DFT results

Formula	Symmetry	System	experiment	Functional	Result
cubic Au3Li	Pm-3m, cubic	-	-	LAK	computed bandgap energy 0.00 eV
HfNiGe	F-43m	-	-	PBEsol	lattice parameter along the a axis 5.783 Å; mass per unit volume 10.64 g/cm3; mean NN distance 2.504 Å; shortest Ni–neighbor distance in the first coordination shell 2.504 Å; largest Ni–ligand distance in the first coordination shell 2.504 Å
ilmenite-type ZnTiO3	R-3	-	formation enthalpy -309.1 kcal/mol (298 K)	optB88-vdW	formation energy from the elements -2.77 eV atom⁻¹
hexagonal Ga2Re	P63/mmc, hexagonal	-	-	PBEsol	mean atomic volume 15.8 Å^3/atom
alpha-GeTe	R3m	-2.4% biaxial strain in the (0001) plane	unstrained GeTe (rhombohedral, R3m): bulk modulus 38.7 GPa (ceramic, 300 K, derived from ultrasonic sound velocities)	PBEsol	K0 46 GPa
rutile MgF2	-	uniaxial [001] strain of +1%	unstrained MgF2 (P42/mnm): volume 10.87 Å³/atom (diffraction)	LAK	mean atomic volume 10.8 Å^3/atom
tetragonal Ga3InAs4	P-4m2, tetragonal	-	-	PBEsol	K0 64 GPa
wurtzite ZnO	P63mc, hexagonal	-	band gap 3.37 eV (300 K)	WC	computed bandgap energy 0.90 eV
AlB2-type ZrB2	-	uniaxial [11-20] strain of +0.8%	unstrained ZrB2 (P6/mmm): a = 3.17, c = 3.532 Å (polycrystal, X-ray diffraction), density 6.08 g/cm³	PBEsol	lattice parameter c 3.500 Å; mass per unit volume 6.165 g/cm3; mean NN distance 2.055 Å; shortest B–neighbor distance in the first coordination shell 1.819 Å; largest B–ligand distance in the first coordination shell 1.833 Å; avg. transverse strain εT -0.120 %
cubic MgCaK2F6	Fm-3m, cubic	-	-	r²SCAN	conduction-band effective mass 0.54 mₑ
rhombohedral B2PSb	R3m, rhombohedral	uniaxial [0001] strain of -1.5%	-	PBEsol	directionally averaged hole effective mass (harmonic mean) 0.252 mₑ; VRH shear modulus G 110.8 GPa; VRH-averaged elastic modulus E 260.9 GPa; C11 282.8 GPa; C12 57.64 GPa
trigonal ZnMgO2	P3m1, trigonal	-	-	PET-OMat-S (machine-learned potential)	mean atomic volume 12.3 Å^3/atom
rock-salt SrO	-	(001) in-plane biaxial strain of +2.25%	unstrained SrO (Fm-3m): volume 17.19 Å³/atom (298 K, diffraction)	PET-OMAD-S (machine-learned potential)	mean atomic volume 17.4 Å^3/atom
InBN2	P-4m2	-	-	PET-MAD-S 1.6 (machine-learned potential)	K0 221 GPa
trigonal TiSiC2	P3m1, trigonal	uniaxial [1-100] strain of +2%	-	r²SCAN	mean atomic volume 11.8 Å^3/atom
rhombohedral MgCdS2	R3m, rhombohedral	-	-	PET-OMAD-S (machine-learned potential)	mean atomic volume 23.6 Å^3/atom